DFT results

AlTa2O6 in Cmmm
functional: DFT (r2SCAN)
formation energy from the elements: -3.1 eV atom⁻¹

ZnMnSi2O6 in C2/c
functional: DFT (r2SCAN)
formation energy from the elements: -2.5 eV atom⁻¹

Sr2Ag5Zn5 in Pmmm
functional: DFT (r2SCAN)
formation energy from the elements: -0.2 eV atom⁻¹

tin disulfide in Pa-3
functional: r2SCAN+rVV10
formation energy from the elements: -0.3 eV atom⁻¹
observed: SnS2 (P-3m1): formation enthalpy -153.6 kJ/mol (298 K)

CaCu2O2 in I4_1/amd
functional: DFT (r2SCAN)
formation energy from the elements: -1.5 eV atom⁻¹

Mn2AlCr3S8 in R-3m
functional: DFT (r2SCAN)
formation energy from the elements: -1.1 eV atom⁻¹

MoRhSi in Pnma
functional: DFT (r2SCAN)
formation energy from the elements: -0.6 eV atom⁻¹

As4Te3Se3 in R3m
functional: r2SCAN+D4
formation energy from the elements: -0.1 eV atom⁻¹

LaPdIn5 in P4/mmm
functional: r2SCAN+rVV10
formation energy from the elements: -0.6 eV atom⁻¹

AgCd2InSe4 in Pmn21
functional: r2SCAN+rVV10
formation energy from the elements: -0.6 eV atom⁻¹

Ag2CdSnSeS3 in Cm
functional: r2SCAN+rVV10
formation energy from the elements: -0.4 eV atom⁻¹

Rb2TiV2O8 in P4bm
functional: DFT (r2SCAN)
formation energy from the elements: -2.7 eV atom⁻¹

MgTiN2 in P2/c
functional: hybrid DFT (HSE06)
formation energy from the elements: -1.4 eV atom⁻¹

Ba4N2Cl5 in Immm
functional: vdW-DF3-opt2
formation energy from the elements: -2.1 eV atom⁻¹

La3ZnCrS7 in P6_3
functional: DFT (r2SCAN)
formation energy from the elements: -1.9 eV atom⁻¹

V3O7(OH) in P2_1/m
functional: r2SCAN+U
formation energy from the elements: -2.1 eV atom⁻¹

C14 TaCo2 in P6_3/mmc
functional: DFT (r2SCAN)
formation energy from the elements: -0.1 eV atom⁻¹

potassium heptafluoroprotactinate(V) in C2/c
functional: DFT (r2SCAN)
formation energy from the elements: -3.8 eV atom⁻¹

Fe6Ti4O15 in P-1
functional: r2SCAN+U
formation energy from the elements: -2.4 eV atom⁻¹

bismuth telluride in R-3m
functional: HSE06+D3
formation energy from the elements: -0.3 eV atom⁻¹
observed: formation enthalpy -79.21 kJ/mol (powder, 298 K, EMF of concentration cells)

copper zinc silicon selenide in Pmn2_1
functional: DFT (r2SCAN)
formation energy from the elements: -0.5 eV atom⁻¹

Nd4Ni3MnO12 in P-1
functional: r2SCAN+U
formation energy from the elements: -2.6 eV atom⁻¹

BiSe4S in P2/m
functional: rev-vdW-DF2
formation energy from the elements: 0.0 eV atom⁻¹

cadmium telluride
functional: hybrid DFT (HSE06)
formation energy from the elements: -0.6 eV atom⁻¹
observed: formation enthalpy -24 kcal/mol (300 K)